Computed values

NbTaLi₂O₆ in R3, No. 146
functional: HSE06@PBE
computed energy gap: 6.0 eV

Ag4GeCS6 in Cm, (010) surface, 17.7 Å film
functional: PBE
computed energy gap: 0.8 eV

Ge₃Si₃N₈ in R-3m, No. 166
functional: HSE06@PBE
computed energy gap: 2.8 eV

MoW₂ in Cmmm, No. 65
functional: PW91
computed energy gap: 0.0 eV

wurtzite GaN in P6₃mc, No. 186
functional: revPBE+D3(BJ)
computed energy gap: 2.1 eV
measured: band gap = 3.4 eV (2H)

ThCr2Si2-type Co₂ScSi₂
functional: PBEsol
computed energy gap: 0.0 eV

ScInO₃ in P3m1, No. 156, (11-20)-oriented surface, 6.7 Å thick layer
functional: PBEsol
computed energy gap: 2.0 eV

TiPI in P3m1, No. 156
functional: HSE06
computed energy gap: 1.2 eV

beta-Si₃N₄ in P6₃/m, No. 176, (0001)-oriented surface, 7.3 Å thick layer
functional: r2SCAN
computed energy gap: 2.3 eV
measured: bulk Si3N4 (amorphous): band gap = 5.0 eV (stoichiometric)

GaCo, (110) film, about 12 Å thick
functional: revPBE
computed energy gap: 0.0 eV

PbAu₂Na₂Ge in Cm, No. 8
functional: PBE
computed energy gap: 0.0 eV

PtLi₂F₆ in P4₂/mnm, No. 136, (001)-oriented surface, 4.6 Å thick layer
functional: rSCAN
computed energy gap: 2.9 eV

Hf2N2S in P63/mmc, (11-20) surface, 3.6 Å film
functional: revPBE
computed energy gap: 1.2 eV

antifluorite Li₂S in Fm-3m, No. 225, (111)-oriented surface, 16.5 Å thick layer
functional: PW91
computed energy gap: 3.6 eV

TiCu, (100) film, about 8 Å thick, with Ag for the outermost Cu
functional: LDA
computed energy gap: 0.0 eV

Fe2Mn in I4/mmm
functional: PBEsol
remark: doubtful
computed energy gap: 0.0 eV

beta-GaS, 2D form, 3-layer slab
functional: PBE+D3(BJ)
computed energy gap: 1.9 eV
measured: GaS (beta-GaS, hexagonal layered, P63/mmc): band gap = 2.44 eV (few layers, 10.3 nm, spectroscopic imaging ellipsometry)

Sn4S7O in P1
functional: PBE
computed energy gap: 0.0 eV

rhombohedral GeTe, (11-20)-oriented surface, 4.2 Å thick layer
functional: HSE06@PBE
computed energy gap: 0.8 eV
measured: bulk GeTe (R3m): optical gap = 0.8 eV (crystalline, approximate absorption edge, probably Burstein-shifted above the true gap)

Al₂GaInSc₈N₁₂ in P-1, No. 2
functional: PBE0
computed energy gap: 2.5 eV

Sn₃GeTe₄Se₄, 2D form
functional: r2SCAN
computed energy gap: 0.0 eV

Al₂GaAs₃ in Immm, No. 71, (001)-oriented surface, 11.2 Å thick layer
functional: LDA
computed energy gap: 0.0 eV

ScCu2InO4 in C2/m, (010) surface, 8.1 Å film
functional: HSEsol
computed energy gap: 2.0 eV

SnGeSi4O12 in C2
functional: HSE06@PBE
computed energy gap: 5.5 eV

Lu₂S₃ in R-3c, No. 167, (0001)-oriented surface, 12.0 Å thick layer
functional: PBEsol
computed energy gap: 2.1 eV
measured: bulk Lu2S3 (corundum, R-3c): band gap = 3.18 eV

phenacite-type Ge₃N₄, (0001)-oriented surface, 7.7 Å thick layer
functional: PBEsol
computed energy gap: 0.8 eV

Ge₆Si in C2/m, No. 12, (001)-oriented surface, film thickness: 9.2 Å, termination: H
functional: PBEsol
computed energy gap: 0.7 eV

tetragonal ZrOS in P4/nmm, (100) surface, 19.9 Å film
functional: PBEsol0
computed energy gap: 2.6 eV

zinc-blende GaP
functional: HSE06@PBE
computed energy gap: 2.3 eV
measured: band gap = 2.26 eV (cubic, 300 K)

vacancy-ordered double perovskite Rb2TeCl6 in Fm-3m
functional: HSE06@PBE
computed energy gap: 3.3 eV
measured: optical gap = 2.38 eV (300 K, diffuse reflectance)

GaAlCu₂Se₄ in I-4, No. 82
functional: PBE0+D3(BJ)
computed energy gap: 2.2 eV
measured: CuAl0.5Ga0.5Se2 (alloy): band gap = 2.21 eV (single crystal, 10 K, from A exciton series, wavelength-modulated reflectivity)

corundum-type In₂O₃, (0001)-oriented surface, 12.3 Å thick layer
functional: HSE06@PBE
computed energy gap: 2.7 eV
measured: bulk In2O3 (corundum (α), R-3c): optical gap = 3.7 eV